When H2CdO2 in P-3m1, trigonal (+1% biaxial strain in the (0001) plane) is calculated with HSE06@PBE, the theoretical smallest direct gap is 3.700 eV.
We ran DFT (PBE) on TiWO5 in I4mm, tetragonal (on the lattice of SnWO5) and found that its theoretical smallest direct gap is 0.677 eV.
When cuprite (Cu2O) (+2% uniaxial strain along [110]) is calculated with GW (G₀W₀@LDA), the theoretical smallest direct gap is 1.346 eV. Experimentally, unstrained Cu2O (Pn-3m) has a band gap of 2.17 eV (yellow series).
We ran DFT (r2SCAN) on Zr3HfO8 in P-4m2, tetragonal (+2.25% biaxial strain in the (001) plane) and found that its theoretical smallest direct gap is 4.294 eV.
We ran r2SCANh on Li3VO4 in Pmn21, orthorhombic (+0.75% biaxial strain in the (001) plane) and found that its theoretical smallest direct gap is 5.324 eV. In experiments on unstrained Li3VO4 (Pmn21), the optical gap is 3.87 eV (single crystal, UV-visible transmission edge).
When SC16 GaAs in Pa-3, cubic is calculated with mBJ, the theoretical smallest direct gap is 0.191 eV. In the lab, GaAs (F-43m) shows a band gap of 1.4 eV (300 K).
We ran PBE+D4 on GaAlO3 in R3m, rhombohedral (+2% biaxial strain in the (0001) plane) and found that its theoretical smallest direct gap is 2.318 eV. In experiments on GaAlO3 (alloy, R-3c), the band gap is 6.45 eV (film, XPS energy-loss onset).
When a two-dimensional structure of YNbN2Br2 is calculated with hybrid DFT (HSE06), the theoretical smallest direct gap is 1.734 eV.
We ran PBEsol+D3 on K2CdF2Br2 in P4/mmm and found that its theoretical smallest direct gap is 3.378 eV.
When Ba2PbGeF12 in C2/m, monoclinic (-1.5% uniaxial strain along [010]) is calculated with HSE06@PBE, the theoretical smallest direct gap is 5.527 eV.
When Ga2TeSe in P-6m2, hexagonal (at 3 GPa) is calculated with HSE06@PBE, the theoretical smallest direct gap is 0.801 eV. Experiment gives GaTe0.5Se0.5 (alloy, monoclinic, C2/m) a band gap of 1.8 eV (nanostructure, photoluminescence).
We ran DFT (LDA) on zinc-blende CdS in F-43m, cubic (+1% biaxial strain in the (001) plane) and found that its theoretical smallest direct gap is 1.095 eV. When unstrained CdS (sphalerite, F-43m) is measured, the band gap is 2.42 eV (298 K).
When ScInN2 in R-3m, rhombohedral (-2.4% biaxial strain in the (0001) plane, other dimensions held) is calculated with HSEsol, the theoretical smallest direct gap is 4.112 eV.
We ran PBE0@PBE on Li4TaBiNb2O12 in R3, rhombohedral (-1.5% uniaxial strain along [0001]) and found that its theoretical smallest direct gap is 4.499 eV.
We ran DFT (PBE) on La2Y2Lu2O9 in P3m1 (+1.2% uniaxial strain along [0001]) and found that its theoretical smallest direct gap is 3.753 eV.
We ran hybrid DFT (HSE06) on HfZr2TiSe8 in P-4m2, tetragonal and found that its theoretical smallest direct gap is 0.922 eV.
We ran DFT (PBE) on LaBiSc2O6 in P-3m1, trigonal and found that its theoretical smallest direct gap is 2.173 eV.
We ran LDA (VWN) on In6MoO12 in R-3 and found that its theoretical smallest direct gap is 2.150 eV.
When Al2B3N4P in Cm, monoclinic (at 4.5 GPa) is calculated with rev-vdW-DF2, the theoretical smallest direct gap is 0.844 eV.
We ran DFT (PBEsol) on ZrSiC2 in P63mc, hexagonal and found that its theoretical smallest direct gap is 0.642 eV.
We ran DFT (PBE) on Mg4ZrGeO8 in C2/m, monoclinic and found that its theoretical smallest direct gap is 2.574 eV.
We ran PBE+D2 on TiSiC2 in P3m1 (-0.75% biaxial strain in the (0001) plane) and found that its theoretical smallest direct gap is 1.000 eV.
When BaPbH6 in R-3m is calculated with SCAN (remark: doubtful: the gap is so narrow that the bands may be crossed or inverted), the theoretical smallest direct gap is 1.560 eV.
When CaSrSn2O6 in Fm-3m is calculated with DFT (PBE), the theoretical smallest direct gap is 1.298 eV.